Calculated properties

tetragonal Y₂TaNbSn₂ (P4̄m2), under +1.5% shear between [110] and [001] | HISS | DOS within ~0.2 eV of E_F: 0.802 states/eV per atom | E_strain: 0.936 meV/atom | shearing stress: 0.849 GPa
tetragonal Ta₄VMn₅ (P4/mmm), (001) biaxial strain, ε = -1% | r2SCAN meta-GGA | DOS within ~0.2 eV of E_F: 0.233 states/eV per atom | E_strain: 4.859 meV/atom | mean in-plane stress (negative in compression): -5.792 GPa
Ba2SnSb2 (Immm) | MACE-MPA-0 (machine-learned potential) (remark: without LO-TO splitting) | ω_max(Γ): 111 1/cm
Y2Ga2Se (R-3m), -1.5% biaxial strain in the (0001) plane | r2SCAN meta-GGA | out-of-plane strain ε_⊥ for the (0001) orientation: 1.145 %
BaRa2In3Si3H3 (R3) | DFT (PBEsol) (remark: without LO-TO splitting) | ω_max(Γ): 980 1/cm
Hf4Pt4TlInSb2 (I-4) | OFR2 | calculated minimum direct energy gap: 0.904 eV
tetragonal MgZnSnAl₂ (I4mm) | PET-OMAD-S (machine-learned potential) | c44: 4.80 GPa | Poisson's ratio (Voigt–Reuss–Hill average): 0.417 | v_L (polycrystal): 3.976 km s⁻¹ | speed of sound (shear waves, polycrystal): 1.497 km s⁻¹ | θ_D from elastic constants: 185.5 K
triclinic C₁₈H₁₀Cl₂O₂S₂ (P1̄) | PET-OMAD-S+D3(BJ) (machine-learned potential) | atomic volume: 10.6 Å³ per atom; vs experiment: volume = 11.20 Å³/atom (130 K, diffraction)
monoclinic Ag₃P₁₁ (Cm) | DFT-LDA | calculated energy gap: 0.76 eV
Cu2SiSe3 (Cmc21) | DFT (PBEsol) | directional harmonic mean hole mass ⟨1/m_h*⟩⁻¹: 0.601 m_0 | median energy of optical transitions: 3.459 eV
orthorhombic Co₃Cu₃Bi₂ (Amm2) | PET-OMat-S (machine-learned potential) | lowest ω_opt(Γ) (< 0 if imaginary): 52.64 1/cm
monoclinic Nb₂S₅ (C2/m) | DFT (PBEsol) | density: 3.564 g/cm^3 | ⟨d_NN⟩: 2.320 Å | lattice constant a: 33.63 Å | b-axis length: 4.633 Å | lattice parameter c: 20.41 Å | conventional unit-cell parameter β: 125.8 °